Task: estimate the LDA result for SnPbS$_2$ (No. 38).
Answer: V/N 23.3 A^3/atom

Task: estimate the PBEsol result for TaTiCN (No. 160).
Answer: lattice parameter a 3.065 Å, unit cell dimension c 15.06 Å, calculated density 10.36 g cm⁻³, ⟨d$_{NN}$⟩ 2.149 Å and shortest interatomic distance 2.119 Å

Q: What does r2SCAN+D3(BJ) give for a sheet of Ge3Si3P4As2 (Cm) (2 layers) (remark: doubtful)?
A: The electron affinity (EA) is 3.88 eV.

Q: What does PBE0+D3(BJ)-ATM give for AlScGa$_4$In$_2$O$_{12}$ (No. 1) (remark: doubtful: it includes the strain energy of another functional's geometry)?
A: The formation energy referenced to the Cm phases of InGa$_2$AlO$_6$ and InGa$_2$ScO$_6$ is 5.586 meV per atom.

Measurements on IrSi (Pnma) find a volume of 13.99 Å³/atom (diffraction).
Task: estimate the PBEsol result for IrSi (iridium monosilicide) (No. 198).
Answer: V/N 13.2 A^3/atom

Q: What does PBEsol give for a neutral Ga-on-In antisite defect in GaInAu (No. 216) (24-site supercell, all Δμ = 0 relative to the elemental phases)?
A: The energy of formation is -0.04 eV.

Task: estimate the LDA result for neutral V_{Te} (next to 3 Nb) in hexagonal WNbTe4 (P-6m2) (cell size N_atoms = 24).
Answer: electronic DOS in a window of about ±0.4 eV centered on the Fermi energy 0.270 states/eV per atom

Experimentally, bulk Sb2SeTe2 (R-3m) has a band gap of 0.34 eV (296 K, optical transmission).
Q: What does HSE06@PBE give for a 2D sheet of Sb$_2$SeTe$_2$ (No. 160) (2 monolayers)?
A: The calculated VBM–CBM gap is 0.60 eV.

Task: estimate the PBE result for the (001) surface of Al$_4$Ni$_3$ (No. 12) (4.6 Å thick).
Answer: electronic DOS in a window of about ±0.2 eV centered on the Fermi energy 0.649 states/eV per atom

Q: What does PW91 give for ordered Zr$_{0.5}$Ti$_{0.5}$Si (No. 31) (remark: doubtful: it includes the strain energy of another functional's geometry)?
A: The formation enthalpy is -0.81 eV per atom.

Task: estimate the PBE+D3(BJ) result for the (110) surface of cubic aluminum monophosphide (3.9 Å thick).
Answer: electron affinity (EA) 3.66 eV

Task: estimate the PBEsol result for the (001) surface of anatase IrO2 (I41/amd) (4.8 Å film).
Answer: work function 5.06 eV

Q: What does PBEsol give for the (10$\bar{1}$0) surface of MoVN$_2$ (No. 164) (9.6 Å thick)?
A: The work function is 4.43 eV.

Q: What does PBE give for the (0001) surface of α-aluminum(III) oxide (No. 167) (8.7 Å thick)?
A: The ionization potential is 6.64 eV.

Q: What does PET-OMat-S (machine-learned potential) give for a neutral missing N atom in TaN (tantalum(III) nitride) (No. 189) (36-atom supercell, Ta-rich conditions)?
A: The energy of formation is 0.57 eV.

In experiments on W0.5Mo0.5SSe (alloy, P63/mmc), the optical gap is 1.74 eV (nanostructure, UV-Vis absorbance).
Q: What does LDA give for a 2D sheet of ordered W$_{0.5}$Mo$_{0.5}$SSe (No. 8) (1-layer slab)?
A: The calculated smallest valence-to-conduction band gap at the same k-point is 1.711 eV.

Task: estimate the PBEsol result for Ge7Si (R3).
Answer: lattice parameter a 9.749 Å and unit cell dimension c 5.992 Å

Q: What does TPSS give for a N atom occupying an O lattice site (site 3 of 3) in Ta$_2$O$_5$ (ditantalum pentoxide) (No. 65) (N doping level: 20%)?
A: The total magnetization of the cell is 1 μB and the maximum spin magnetic moment on a single atom is 0.537 μB.

Q: What does PET-OMat-S (machine-learned potential) give for RuNiSi (P-62m) (remark: without LO-TO splitting)?
A: The highest-frequency Γ mode without LO–TO splitting is 411 cm-1.

Q: What does PBEsol give for a (001)-oriented slab of PtCo (approximately 9 Å thick, {311} in cubic notation, with nickel replacing the outermost platinum)?
A: The net magnetic moment μ is 1.17 μB per atom.

Q: What does PBE give for Ta$_2$SiC (No. 123)?
A: The electronic DOS in a window of about ±0.4 eV centered on the Fermi energy is 0.462 states/eV per atom and the formation energy referenced to the Fm$\bar{3}$m phases of TaC and TaSi is 441.7 meV per atom.

Task: estimate the PBE result for a P atom occupying a Te lattice site (next to 2 Cd and 2 Hg) in HgCd$_2$SeTe$_2$ (No. 44) (substituted fraction x = 1/10).
Answer: lattice parameter a 4.567 Å, b-axis lattice constant 4.571 Å, unit cell dimension c 19.20 Å, average nearest-neighbor distance at the 4-coordinate dopant site 2.511 Å and volumetric strain based on volume per atom -2.627 %

Q: What does PBEsol give for a 2D sheet of Sn$_2$Ge$_2$Se$_5$O$_3$?
A: The ⟨d$_{NN}$⟩ is 2.252 Å, the z$_{max}$ − z$_{min}$ of the atomic positions is 3.387 Å, the lattice parameter a is 6.864 Å, the b-axis lattice constant is 11.80 Å, the average bond length from O to its 3 closest atoms is 2.111 Å and the average bond length from Se to its 3 closest atoms is 2.602 Å.

Task: estimate the r2SCAN+rVV10 result for a 2D sheet of PtHfS$_4$ (No. 10) (2 monolayers) (remark: doubtful: the cells may differ in a second way, such as a distortion that only some of them made, so their differences needn't come from the stated change).
Answer: electron affinity (EA) 5.24 eV

Task: estimate the r²SCAN result for a neutral missing N atom (next to 6 W) in W$_2$TaN$_3$ (No. 187) (cell size N$_{atoms}$ = 24).
Answer: electronic DOS in a window of about ±0.4 eV centered on the Fermi energy 0.262 states/eV per atom

Q: What does MACE-MPA-0 (machine-learned potential) give for Ni$_{12}$Ge$_2$AlSi (No. 139)?
A: The V/N is 11.2 A^3/atom.

Experimentally, SiO2 (P3121) has a volume of 12.56 Å³/atom (diffraction).
Q: What does non-SCC DFTB (tight binding) give for quartz (silicon(IV) oxide) (No. 152)?
A: The V/N is 12.3 A^3/atom.

Q: What does LDA give for the (100) surface of orthorhombic NiGe (Pnma) (5.3 Å film)?
A: The work function is 4.48 eV.

Experimentally, bulk SiC (6H) has a band gap of 3.0 eV (approximate value).
Task: estimate the r2SCAN+D3(BJ) result for the (100) surface of SiC (carborundum) (No. 12) (10.0 Å thick).
Answer: calculated VBM–CBM gap 0.95 eV

Q: What does PBEsol give for a neutral missing Si atom (next to 1 Ge and 3 Si) in ordered Ge$_{0.25}$Si$_{0.75}$ (No. 160) (cell size N$_{atoms}$ = 28)?
A: The mean radial displacement of the defect's first coordination shell (positive outward) is -0.254 Å and the largest atomic shift in the host crystal is 0.432 Å.

Measurements on undoped TaNO (P21/c) find a band gap of 2.29 eV.
Q: What does HSEsol give for C substituting for N in beta-TaNO (P21/c) (1 in 8)?
A: The calculated widest band gap in the vicinity of the Fermi level is 1.235 eV, the calculated HOMO-LUMO gap is 0.871 eV, the total magnetization of the cell is 0.998 μB and the maximum spin magnetic moment on a single atom is 0.279 μB.

Experiment gives FeTe (P4/nmm) a work function of 4.43 eV (film, 10 layers, (001) face, UPS).
Task: estimate the r2SCAN+rVV10 result for a 2D sheet of PbO-type ferrous telluride (1-layer slab) (remark: doubtful).
Answer: work function 4.84 eV